PBE run on orthorhombic Hf3Ni4Ge2Si2 [Immm, no. 71] finished: ΔHf = -0.78 eV per atom
PBE run on trigonal AgSbOTe [P3m1, no. 156] (remark: doubtful: it includes the strain energy of another functional's geometry) finished: ΔHf = -0.09 eV per atom
PBEsol+D3(BJ) run on monoclinic Mg3CdZn2O6 [Cm, no. 8] (remark: doubtful: it includes the strain energy of another functional's geometry) finished: ΔHf = -1.97 eV per atom
PBE run on LuCdAlC2 [P-4m2] finished: ΔHf = 0.42 eV per atom
r2SCAN run on trigonal K3AgCr2O8 [P-3m1, no. 164] (remark: doubtful: it includes the strain energy of another functional's geometry) finished: ΔHf = -1.89 eV per atom
rev-vdW-DF2 run on tetragonal TiNbN2 [I4_1/amd, no. 141] finished: ΔHf = -1.59 eV per atom
WC run on tetragonal CaMgNH [I-4m2, no. 119] finished: ΔHf = -0.85 eV per atom
rVV10 run on rhombohedral Bi8Te9 [R-3m, no. 166] finished: ΔHf = -0.20 eV per atom [measured: formation enthalpy -286.9 kJ/mol (powder, 298 K, EMF of concentration cells)]